First-principles data

Rb5AgAs2 (R-3m, rhombohedral)
functional: r2SCAN
V/N: 36.3 Å3/atom

Lu2Re2C3 (C2/m, monoclinic)
functional: r2SCAN
V/N: 13.8 Å3/atom

Pd3Mn7 (C2/m, monoclinic)
functional: PET-OMat-S (machine-learned potential)
V/N: 14.6 Å3/atom

GaAl3N3As (P3m1)
functional: WC
V/N: 13.3 Å3/atom

ScPtCuAl (F-43m, cubic)
functional: MACE-MPA-0 (machine-learned potential)
V/N: 15.6 Å3/atom

RePd5 (Cmmm), +1.2% biaxial strain in the (001) plane
functional: r2SCAN+SOC
V/N: 14.9 Å3/atom

C5H8NO3PS (P2_1/c, monoclinic)
functional: r2SCAN+D3(BJ)
V/N: 10.0 Å3/atom
lab value: volume = 10.40 Å³/atom (200 K, diffraction)

Ni3Au4 (I4/mmm, tetragonal), +1.2% [100] uniaxial strain
functional: PBEsol
V/N: 14.2 Å3/atom

Nb8Si (I4/mmm)
functional: MACE-MPA-0 (machine-learned potential)
V/N: 17.5 Å3/atom

B5N2P2Sb (R3m)
functional: PBEsol
V/N: 10.4 Å3/atom

PtNi3Si2 (P-6m2, hexagonal)
functional: PBEsol
V/N: 11.8 Å3/atom

Zr2Mn3In (R-3m), at 5 GPa
functional: PET-OMat-S (machine-learned potential)
V/N: 15.7 Å3/atom

YRu2Cd3 (P6/mmm, hexagonal), under 20 GPa pressure
functional: HISS
V/N: 17.4 Å3/atom

CsScO2 (R-3m, rhombohedral)
functional: MACE-MPA-0 (machine-learned potential)
V/N: 16.6 Å3/atom

NiCo3Ge3Si (R3, rhombohedral)
functional: PBEsol
V/N: 11.7 Å3/atom

Rb2SnPo2 (Ibam, orthorhombic)
functional: r2SCAN
V/N: 48.9 Å3/atom